In the lab, CaAl2O4 (P21/c) shows a volume of 12.76 Å³/atom (diffraction). We ran r2SCAN meta-GGA on CaAl2O4 (Pmmn) and found that its average volume per atom is 11 Å3/atom.

When Ge3Te4 (R-3m) is calculated with r²SCAN+rVV10, the average volume per atom is 27 Å3/atom.

We ran r²SCAN+rVV10 on MgSi₂₀As₂₄ (C2/m) and found that its average volume per atom is 23 Å3/atom.

When MgCdNiO4 (Imma) is calculated with r2SCAN meta-GGA, the average volume per atom is 11 Å3/atom.